CuP2 (copper diphosphide) [P21/c] was studied in revPBE, where its theoretical band gap equals 0.83 eV. In the lab, it shows a band gap of 1.55 eV (optical absorption edge at room temperature).
KBiSe2 [R-3m] (on the r2SCAN+rVV10 structure) was studied in DD-r2SCANH with spin-orbit coupling, where its theoretical band gap equals 1.41 eV. As measured, it has an optical gap of 1.09 eV (at room temperature, by diffuse reflectance, on a powder).
hcp magnesium metal was studied in vdW-DF3-opt2, where its average volume per atom equals 22.7 Å^3/atom. As measured, it has a volume of 23.24 Å³/atom (diffraction).
YCl3 (yttrium(III) chloride) [C2/m] was studied in optB86b-vdW, where its heat of formation equals -2.51 eV per atom. Experimentally, it has a formation enthalpy of -1000 kJ/mol (monoclinic, 298 K).
Ba2TiGe2O8 [Cmm2] was studied in r²SCAN, where its average volume per atom equals 15.8 Å^3/atom. Experiment gives it a volume of 15.61 Å³/atom (diffraction).
Within LDA, Al2Mo3O12 (aluminum molybdate) [P21/c] is found to have a lattice parameter along the a axis of 15.267 Å, a lattice parameter b of 8.970 Å, a c of 15.216 Å and a lattice angle β of 109.12 degrees.
CrB-type scandium monosilicide [Cmcm] was studied in optB86b-vdW, where its lattice parameter along the a axis equals 3.972 Å, its lattice parameter b equals 9.863 Å and its c equals 3.656 Å. In experiments on ScSi (Cmcm), a = 3.988, b = 9.882, c = 3.659 Å (powder, experimental cell quoted from ICSD 42946, on the paper's own axes).
layered LCO [R-3m] was studied in PBE+U, where its maximum phonon frequency at Γ with the non-analytical term correction equals 664 1/cm.
Tl2O3 [Ia-3] was studied in HSE06+D3, where its average volume per atom equals 14.3 Å^3/atom. Experimentally, it has a volume of 14.65 Å³/atom (diffraction).
CaFe4Sb12 [Im-3] was studied in HSEsol, where its m_spin(Fe) equals 1.91 μ_B.
NaLuS2 (sodium lutetium sulfide) [R-3m] was studied in HSE06, where its heat of formation equals -2.01 eV per atom.
kosmochlor (NaCrSi2O6) was studied in r2SCAN+D4, where its m_spin(Cr) equals 2.40 μ_B. As measured, NaCrSi2O6 (C2/c) has an ordered moment of 2.3 μB (for Cr).
Within r²SCAN, cubic silver orthophosphate is found to have an average volume per atom of 13.6 Å^3/atom. Experiment gives it a volume of 13.68 Å³/atom (diffraction).
Within r2SCAN+D3, 1T-PtS2 [P-3m1] (remark: the highest of several in any direction) is found to have a LO phonon frequency at Γ of 329 1/cm.
Within optB86b-vdW, rock-salt europium(II) telluride (remark: without LO-TO splitting) is found to have a highest optical phonon frequency at Γ of 120 1/cm. In the lab, EuTe (Fm-3m) shows a highest zone-centre phonon of 109.5 cm⁻¹ (film, 5 K, far-infrared transmission).
orthorhombic palladium monogermanide was studied in PBE+D3, where its lattice parameter along the a axis equals 5.766 Å, its lattice parameter b equals 3.540 Å and its c equals 6.251 Å. In the lab, it shows a = 5.782, b = 3.481, c = 6.259 Å (on the paper's own axes).